DFT results

* TiNb5N6 (R32, rhombohedral): DFT (LDA) average DOS within approximately ±0.4 eV of the Fermi level 0.291 states/eV per atom
* ZrGa3 (I4/mmm, tetragonal): DFT-PBEsol average DOS within approximately ±0.2 eV of the Fermi level 0.287 states/eV per atom, mean Fermi speed 7.225 10⁵ m/s
* M'-YTaO4: DFT-PBE distance from tantalum to the closest atom in its first coordination shell 1.886 Å, longest Ta–neighbour distance in the first coordination sphere 2.212 Å
* kyanite (Al2SiO5), -1.5% uniaxial strain along [001]: DFT-r2SCAN lattice parameter a 5.590 Å, unit-cell parameter b 7.137 Å, c-axis length 7.732 Å, calculated density 3.700 g cm⁻³, nearest-neighbor distance averaged over all atoms 1.710 Å, distance from silicon to the closest atom in its first coordination shell 1.622 Å [observed: Al2SiO5 (P-1): a = 7.12, b = 7.848, c = 5.574 Å (single crystal, single-crystal X-ray diffraction, on the paper's own axes); unstrained Al2SiO5 (kyanite, P-1): density = 3.6 g/cm³ (specific gravity)]
* HfTiN (Pmn21, orthorhombic), +2.4% biaxial strain in the (010) plane: DFT-PBEsol longest Hf–neighbour distance in the first coordination sphere 2.223 Å, out-of-plane strain ε⊥ for the (010) orientation -2.793 %
* GeScBiTe4 (Cmme, orthorhombic): PET-OMat-S (machine-learned potential) cell volume per atom 32.1 A^3/atom
* MoRu2Al (Fm-3m, cubic): DFT-PBEsol lowest zone-centre optic mode frequency (negative when imaginary) 151.1 cm^-1
* WVS2Se2 (P-6m2, hexagonal): PBE+D3(BJ) cell volume per atom 18.3 A^3/atom
* ZrTiTa2Si2 (Amm2, orthorhombic): DFT-r2SCAN formation energy -0.23 eV atom⁻¹
* TbY2O4Cl (P4/mmm, tetragonal): DFT-PBE cell volume per atom 17.2 A^3/atom
* SnCdO2 (P4mm), at 3 GPa: HSE06@PBE theoretical lowest direct bandgap 1.531 eV
* InGa2P2As (I-4m2): PET-OMAD-S (machine-learned potential) cell volume per atom 22.7 A^3/atom
* RbScTi2O6 (I-42m): DFT-r2SCAN mh* (harmonic average over directions) 1.114 m_e
* Cu2NiSn (Amm2, orthorhombic), +2.25% uniaxial strain along [100]: DFT-r2SCAN average DOS within approximately ±0.2 eV of the Fermi level 0.405 states/eV per atom, E_strained − E_unstrained 3.679 meV/atom, axial stress under uniaxial loading (tensile positive) 3.931 GPa
* Fe4Co3Mn (Im-3m, cubic): DFT-PBEsol formation energy 0.03 eV atom⁻¹
* CsRbAgInI6 (F-43m, cubic): DFT-PBEsol formation energy -1.03 eV atom⁻¹
* V5Cd2C3 (R-3m, rhombohedral): DFT-PBE lattice parameter a 2.988 Å, c-axis length 48.70 Å
* W3Nb5 (Cmm2, orthorhombic): PET-OMat-S (machine-learned potential) cell volume per atom 17.4 A^3/atom
* LaGaO3 (Imma, orthorhombic), +0.75% uniaxial strain along [001]: DFT-PBE effective mass of electrons 0.41 m_e
* ordered HfS0.25Se1.75, 2D sheet: DFT-r2SCAN electron affinity 4.97 eV
* Na2LiS3 (Amm2), -1% biaxial strain in the (001) plane: DFT-PBEsol longest S–neighbour distance in the first coordination sphere 2.151 Å, out-of-plane strain ε⊥ for the (001) orientation 0.659 %
* V2TaNbSe8 (C2/m, monoclinic): optB88-vdW average DOS within approximately ±0.4 eV of the Fermi level 0.850 states/eV per atom
* monoclinic InSe, +1.2% biaxial strain in the (001) plane: PBE+D3(BJ) lattice parameter a 12.04 Å, unit-cell parameter b 4.190 Å, c-axis length 4.393 Å, calculated density 6.221 g cm⁻³, nearest-neighbor distance averaged over all atoms 2.692 Å, distance from indium to the closest atom in its first coordination shell 2.692 Å [observed: unstrained InSe (phase not stated): density = 5.55 g/cm³]
* Mo2Re2S7Se (P3m1, trigonal), +1.5% biaxial strain in the (0001) plane: PBE+D3(BJ) out-of-plane strain ε⊥ for the (0001) orientation -0.875 %
* Ag2Cu2Al3 (I4mm), -0.5% biaxial strain in the (001) plane: DFT-PBEsol cell volume per atom 14.4 A^3/atom
* ordered Hf0.25Zr0.75S2 (I-42m, tetragonal): DFT-HSE06 theoretical band-gap energy 1.75 eV
* ordered InP0.25Sb0.75 (P-4m2, tetragonal): DFT-r2SCAN (remark: without LO-TO splitting) highest-frequency Γ mode without LO–TO splitting 275 cm^-1
* HfSe2, 2D sheet: DFT-PBEsol ionization potential (IP) 5.46 eV
* FeCo8Ni (P3m1, trigonal): PET-OMat-S (machine-learned potential) formation energy 0.01 eV atom⁻¹
* TiW (Cmmm), -1% biaxial strain in the (001) plane: EAM (force field) lowest zone-centre optic mode frequency (negative when imaginary) 100.7 cm^-1
* Hg3In2S6 (P3m1, trigonal), +3% uniaxial strain along [11-20]: vdW-DF2 theoretical band-gap energy 0.00 eV
* PbSbS2Br (C2/m, monoclinic), +1% uniaxial strain along [100]: DFT-PBEsol lowest zone-centre optic mode frequency (negative when imaginary) 19.29 cm^-1, mean clamped-ion dielectric constant 10.47, directionally averaged long-wavelength refractive index 3.236